| crystal | space group | system | method | remark | average volume per atom [A^3/atom] | measured |
|---|---|---|---|---|---|---|
| ReWCr10 | P-1 | (001) biaxial strain, ε = +3% | PET-OMat-S (machine-learned potential) | - | 12.8 | - |
| carbon ditelluride (CTe2) | P42/mnm | P = 1.5 GPa | rVV10 | - | 31.3 | - |
| FeCo2Rh | I4/mmm | - | HSE06 | doubtful | 12.8 | - |
| C5H5NO3S | P21/c | - | PET-OMat-S+D3(BJ) (machine-learned potential) | - | 9.6 | volume = 10.26 Å³/atom (298 K, diffraction) |